Calculated properties

In4SbPBi2 (I-4, #82) by DFT-PBEsol (remark: without LO-TO splitting) -> highest-frequency Γ mode without LO–TO splitting 289 cm^-1
A15 V3Au (Pm-3n, #223), +1.6% biaxial strain parallel to (110), zero out-of-plane strain by DFT-r2SCAN (remark: without LO-TO splitting) -> highest-frequency Γ mode without LO–TO splitting 231 cm^-1
PdSbAs (Pmn21, #31) by DFT-PBEsol (remark: without LO-TO splitting) -> highest-frequency Γ mode without LO–TO splitting 230 cm^-1
Ag8TeF6 (R-3) by DFT-PBEsol (remark: without LO-TO splitting) -> highest-frequency Γ mode without LO–TO splitting 318 cm^-1
1T-HfTe2, under 0.5 GPa pressure by HSE06+D3(BJ) (remark: without LO-TO splitting) -> highest-frequency Γ mode without LO–TO splitting 201 cm^-1
Ti3InN (Pm-3m, #221), (001) biaxial strain, ε = -2% by DFT-r2SCAN (remark: without LO-TO splitting) -> highest-frequency Γ mode without LO–TO splitting 622 cm^-1
SrPbSO6 (P312) by DFT-r2SCAN (remark: without LO-TO splitting) -> highest-frequency Γ mode without LO–TO splitting 713 cm^-1
Zr5Zn (P4/mmm) by MACE-MPA-0 (machine-learned potential) (remark: without LO-TO splitting) -> highest-frequency Γ mode without LO–TO splitting 156 cm^-1
Cd4S2SeTe (I-42m, #121) by MACE-MPA-0 (machine-learned potential) (remark: without LO-TO splitting) -> highest-frequency Γ mode without LO–TO splitting 239 cm^-1
CsCuTe (P63/mmc, #194) by DFT-PBEsol (remark: without LO-TO splitting) -> highest-frequency Γ mode without LO–TO splitting 175 cm^-1
GaAl2Sb3 (P3m1, #156), under 6 GPa pressure by DFT-PBEsol (remark: without LO-TO splitting) -> highest-frequency Γ mode without LO–TO splitting 358 cm^-1
NbAlN2 (I41/amd, #141) by PET-OMat-S (machine-learned potential) (remark: without LO-TO splitting) -> highest-frequency Γ mode without LO–TO splitting 672 cm^-1
O (Cmme, #67) by BEEF-vdW (remark: without LO-TO splitting) -> highest-frequency Γ mode without LO–TO splitting 1549 cm^-1
La3Sb2S (P-3m1) by MACE-MPA-0 (machine-learned potential) (remark: without LO-TO splitting) -> highest-frequency Γ mode without LO–TO splitting 190 cm^-1
RbHgInF6 (P312, #149) by HISS+SOC (remark: without LO-TO splitting) -> highest-frequency Γ mode without LO–TO splitting 489 cm^-1
BeSe (P4/nmm, #129), ε_[100] = -1%, uniaxial by DFT (LDA) (remark: without LO-TO splitting) -> highest-frequency Γ mode without LO–TO splitting 626 cm^-1 [expt.: BeSe (F-43m): highest zone-centre phonon 501 cm⁻¹ (film, Raman scattering)]
BaSnSeO6 (P312, #149) by SevenNet-0+D3(BJ) (machine-learned potential) (remark: without LO-TO splitting) -> highest-frequency Γ mode without LO–TO splitting 640 cm^-1
NaAgCdGeO4 (I-4, #82) by DFT-PBEsol (remark: without LO-TO splitting) -> highest-frequency Γ mode without LO–TO splitting 702 cm^-1
Rb2CaCl2I2 (I4/mmm, #139) by DFT (LDA) (remark: without LO-TO splitting) -> highest-frequency Γ mode without LO–TO splitting 314 cm^-1
Ge5C3 (Cm, #8), (001) biaxial strain, ε = +2% by DFT-r2SCAN (remark: without LO-TO splitting) -> highest-frequency Γ mode without LO–TO splitting 834 cm^-1
Sc3Ni2Zn (P4/mmm, #123) by DFT-PBEsol (remark: without LO-TO splitting) -> highest-frequency Γ mode without LO–TO splitting 271 cm^-1
Ca2BiSbO6 (C2/m, #12) by DFT-PBEsol (remark: without LO-TO splitting) -> highest-frequency Γ mode without LO–TO splitting 657 cm^-1
ordered Ta1.5Nb2.5Au (Amm2, #38) by DFT-r2SCAN (remark: without LO-TO splitting) -> highest-frequency Γ mode without LO–TO splitting 223 cm^-1
Pt3Al (Fm-3m, #225), using the Cu3Al cell parameters by DFT-HSE06 (remark: without LO-TO splitting) -> highest-frequency Γ mode without LO–TO splitting 328 cm^-1